{"formula": "Mg2PtH", "sg": "I4/mcm", "case": "spin-orbit: if heavy", "xc": "Eliashberg theory (on r2SCAN's linear response, with PBEsol's spin-orbit correction)", "r2SCAN superconducting transition temperature from isotropic Eliashberg theory including any spin-orbit correction [K]": 0.0, "r2SCAN superconducting critical temperature from the anisotropic Eliashberg equations with any spin–orbit coupling (SOC) correction applied [K]": 0.0, "λ": 0.31, "logarithmic average phonon frequency ω_log [meV]": 27.2, "linear specific heat coefficient γ_el (r2SCAN, incl. any SOC correction) [mJ/(mol K²)]": 2.71, "λ_ep⟨(ħω)²⟩ in r²SCAN, including any correction for spin–orbit coupling [meV²]": 1071}
{"formula": "cubic AuGaZr", "sg": "F-43m", "case": "temperature: 900, bands: hse06, carriers: holes, doping: 19", "xc": "strained cells' stresses (r2SCAN)", "longitudinal elastic stiffness given to AMSET [GPa]": 201}
{"formula": "β-lithium orthotantalate", "experiment": "smallest direct gap = 4.85 eV (diffuse reflectance)", "xc": "HSE06", "theoretical band gap E_g [eV]": 6.24}
{"formula": "monoclinic Gd2MgO6Si", "sg": "P2_1/c", "case": "temperature: 300", "xc": "r2SCAN", "remark": "without scattering by spins", "maximum directional lattice thermal conductivity at 300 K from the Boltzmann transport equation with r2SCAN [W/(m·K)]": 8.73, "average lattice thermal conductivity κ_L at 300 K without isotope scattering (Boltzmann transport equation, r2SCAN) [W/(m·K)]": 7.85, "κ_ph,a (300 K, r2SCAN BTE) [W/(m·K)]": 8.40, "lattice thermal conductivity along the b axis at 300 K (BTE, r2SCAN) [W/(m·K)]": 6.48, "lattice thermal conductivity along the c axis at 300 K (BTE, r2SCAN) [W/(m·K)]": 8.45}
{"formula": "rhombohedral AlSbTeZn", "sg": "R3m", "xc": "perturbation theory (r2SCAN)", "electronic relative permittivity ε_el provided to AMSET": 9.0}
{"formula": "cubic Ge3O8Zn2", "sg": "P4_332", "xc": "HSE06", "theoretical band gap E_g [eV]": 4.58}
{"formula": "Ag3Au3Ge10P12", "sg": "R3m", "case": "temperature: 900, bands: hse06, carriers: electrons, doping: 19", "xc": "perturbation theory (r2SCAN)", "electronic relative permittivity ε_el provided to AMSET": 17.9}
{"formula": "hexagonal AlInO3", "sg": "P6_3/mmc", "case": "temperature: 300", "xc": "r2SCAN", "lattice thermal conductivity along the c axis at 300 K (BTE, r2SCAN) [W/(m·K)]": 26.32}